First-principles data

- CuLuS3Sr in Cmcm: DD-r²SCANH with spin-orbit coupling bandgap difference (lowest direct − fundamental, DD-r2SCANH) 0.24 eV
- CrO4Sr2 in I4/mmm, double counting: following, kelvin: 600: PBEsol+DMFT at 600 K, paramagnetic DMFT band gap in the paramagnetic phase 0.0 eV, effective mass enhancement from dynamical mean-field theory 4.7, DMFT electronic specific heat coefficient per formula unit 148.2 mJ/(mol K²), DMFT long-time local moment along one axis in the paramagnetic state, maximum over sites 1.9 Bohr magnetons, maximum DMFT instantaneous local moment √⟨m_z²⟩ 2.32 Bohr magnetons
- wurtzite-derived BeCN2: a fit to the RPA's screening (on r²SCAN's bands) inverse screening radius 1.61 Å⁻¹
- InSb in Pa-3: r²SCAN+rVV10 volume per atom 31.5 Å³/atom [measured: InSb (F-43m): volume = 34.12 Å³/atom (diffraction)]